revPBE+D3 predicts that chalcopyrite lithium gallium ditelluride (space group No. 122) has a unit-cell edge length a of 6.210 angstrom and a unit-cell parameter c of 11.737 angstrom. Measurements on it find a = 6.338, c = 11.701 Å (chalcopyrite, 300 K, powder XRD).